Computed values

Within DFT-PBEsol, CuOSSc in R-3m is found to have a V/N of 13.3 Å3/atom.
Within DFT (LDA), CoGaGe in F-43m is found to have a V/N of 14.0 Å3/atom.
D019 Fe3Sn (+1.2% equibiaxial strain in (0001)) was studied in DFT-HSE06, where its V/N equals 15.0 Å3/atom. Measurements on unstrained Fe3Sn (P63/mmc) find a volume of 13.98 Å³/atom (diffraction).
Li2CdTiO4 in I-4 was studied in DFT-PBEsol, where its V/N equals 12.1 Å3/atom.
Within DFT-PBEsol, TiNb2Ir9 in P-3m1 is found to have a V/N of 14.5 Å3/atom.
Within DFT-r2SCAN, BeO in P63/m is found to have a V/N of 8.1 Å3/atom. In experiments on BeO (P63mc), the volume is 6.90 Å³/atom (diffraction).
Within DFT-HSE06, Au3W in P6_3/mmc is found to have a V/N of 16.9 Å3/atom.
Within DFT-r2SCAN, CdSe2TeZn2 in Cmc2_1 is found to have a V/N of 26.4 Å3/atom.
Within DFT-r2SCAN, ordered Sc0.75Ga0.25N in Cmmm is found to have a V/N of 10.9 Å3/atom.
RaF2 in Fm-3m was studied in r²SCAN0, where its V/N equals 21.5 Å3/atom. In experiments on it, the volume is 21.52 Å³/atom (diffraction).
Sn2HfGeN4 in Cm was studied in DFT-HSE06, where its V/N equals 15.3 Å3/atom.
Within DFT-r2SCAN, CuAu-ordered InGaSb2 in P-4m2 is found to have a V/N of 32.0 Å3/atom.